{"compound": "GeSSe", "system": "two-dimensional structure, -2.4% in-plane uniaxial strain perpendicular to the shortest lattice vector", "method": "PW91", "calculated band-gap energy [eV]": 0.00}
{"compound": "orthorhombic Ga2AlPSb2", "space_group": "Imm2", "method": "HSE06@PBE", "calculated band-gap energy [eV]": 0.72}
{"compound": "rhombohedral ordered AlAs0.5Sb0.5", "space_group": "R3m", "system": "biaxially strained by +1% in the (0001) plane, cell otherwise fixed", "method": "HSE06@PBE", "calculated band-gap energy [eV]": 0.99}
{"compound": "WMoPt3Al7", "space_group": "P312", "method": "RPBE", "calculated band-gap energy [eV]": 0.00}
{"compound": "tetragonal ordered Ge0.5Si0.5S2", "space_group": "I-4", "method": "WC", "calculated band-gap energy [eV]": 2.25}
{"compound": "Hg2CrO4", "space_group": "C2/c", "method": "AM05", "calculated band-gap energy [eV]": 0.75}
{"compound": "silicon", "measured": "band gap = 1.1 eV (crystalline)", "method": "r²SCAN", "calculated band-gap energy [eV]": 0.78}
{"compound": "pyrochlore lanthanum dititanate", "space_group": "Fd-3m", "system": "biaxially strained by +2% in the (001) plane, cell otherwise fixed", "measured": "La2Ti2O7 (P21): optical gap = 4.05 eV (from a Tauc plot, at an unstated temperature, by diffuse reflectance, on a powder)", "method": "HSE", "calculated band-gap energy [eV]": 4.27}
{"compound": "orthorhombic AlScInN3", "space_group": "Imm2", "method": "vdW-DF-C09", "calculated band-gap energy [eV]": 1.84}
{"compound": "Sr2ZrSnO6", "space_group": "C2/m", "system": "+0.75% biaxial strain in the (001) plane", "method": "HSE06@PBE", "calculated band-gap energy [eV]": 5.48}
{"compound": "tetragonal BaPbSn2O6", "space_group": "P4/mmm", "method": "PBE0@PBE", "calculated band-gap energy [eV]": 3.92}
{"compound": "In2Ga2AsBi3", "space_group": "Imm2", "system": "at 0.5 GPa", "method": "GGA-PBE", "calculated band-gap energy [eV]": 0.00}
{"compound": "rhombohedral ordered In0.5AlGa0.5O3", "space_group": "R3", "method": "HSE", "calculated band-gap energy [eV]": 4.97}
{"compound": "Al6P5As", "space_group": "P3m1", "method": "HSE06@PBE", "calculated band-gap energy [eV]": 1.98}
{"compound": "w-boron nitride", "measured": "BN (h-BN, P63/mmc): band gap = 5.9 eV (approximate)", "method": "GW (G₀W₀@LDA)", "calculated band-gap energy [eV]": 6.99}
{"compound": "monoclinic ordered W0.5Mo0.5S0.25Se1.75", "space_group": "Cm", "method": "vdW-DF-cx", "calculated band-gap energy [eV]": 0.74}